Simulation summary

Crystal & Space group & Case & Method & Volume [Å³/atom] & lab value \\
\hline
LiMnTe2 & P3m1 & - & r²SCAN+rVV10 & 29.7 & - \\
V$_2$BeB$_3$ & P6$_3$/mmc & - & r2SCAN & 8.1 & - \\
CuFeVO5 & C2/c & - & r²SCAN+rVV10 & 11.9 & - \\
TaReO6 & C2/m & - & r²SCAN+rVV10 & 14.2 & - \\
Ta$_3$O$_7$F & Cmm2 & - & r2SCAN & 12.1 & - \\
LuB$_2$C & P4/mbm & - & r2SCAN & 10.2 & - \\
LiCrF$_5$ & C2/c & - & r²SCAN+U & 13.7 & - \\
potassium phosphide & P6$_3$/mmc & - & HSE06 & 35.1 & - \\
GdCo$_2$B$_6$ & Immm & - & r2SCAN & 8.8 & - \\
Cs$_2$LiVF$_6$ & P$\bar{3}$m1 & - & r²SCAN+U & 17.2 & - \\
BaAs & P4$_1$2$_1$2 & - & PBE & 38.0 & - \\
Zn$_3$SiSb$_2$Te$_2$ & P$\bar{4}$m2 & - & r²SCANh & 27.9 & - \\
RaBa$_2$Cl$_6$ & P$\bar{3}$m1 & - & r²SCAN+rVV10 & 33.1 & - \\
K$_2$V$_2$O$_5$ & Cc & - & r²SCAN+U & 15.9 & - \\
V2OF3 & Cmcm & - & r2SCAN & 11.5 & - \\
Mg$_3$Ni$_4$O$_8$ & R$\bar{3}$m & - & r2SCAN & 9.5 & - \\
TlAgF6 & R-3 & - & r2SCAN & 14.4 & - \\
BaMnGe & Amm2 & - & r2SCAN & 27.4 & BaMnGe (P4/nmm): volume 26.73 Å³/atom (diffraction) \\
HfFe2P2 & Pnma & - & r2SCAN & 12.4 & - \\
LiMnFeO$_3$ & Cc & - & r²SCAN+U & 11.8 & - \\
CsRbSe$_2$ & Imm2 & - & r2SCAN & 46.0 & - \\
Fe$_3$Cl$_8$ & P1 & - & r2SCAN & 24.5 & - \\
KBC$_4$N$_4$ & I4$_1$/a & - & r2SCAN & 17.3 & - \\
KZnIr$_2$O$_6$ & P$\bar{3}$1m & - & r2SCAN & 15.5 & - \\
NbFeSb & P63mc & no spin & r2SCAN & 17.1 & - \\
LiScTiO$_4$ & Pmc2$_1$ & - & r2SCAN & 10.8 & - \\
RbMnCl$_4$ & R$\bar{3}$ & - & PBE & 29.8 & - \\
Cs$_2$SrPbI$_6$ & P4/mmm & - & HSEsol & 50.2 & - \\
NbNSe & Pmmn & - & r2SCAN & 19.4 & - \\
cesium hydride & P6/mmm & - & r²SCAN+rVV10 & 32.5 & CsH (Fm-3m): volume 32.40 Å³/atom (diffraction) \\
tetragonal lanthanum oxyfluoride & P4/nmm & - & r2SCAN & 15.9 & volume 16.32 Å³/atom (diffraction) \\
MnSnO$_4$ & P$\bar{4}$2$_1$m & - & r²SCAN+U & 10.7 & - \\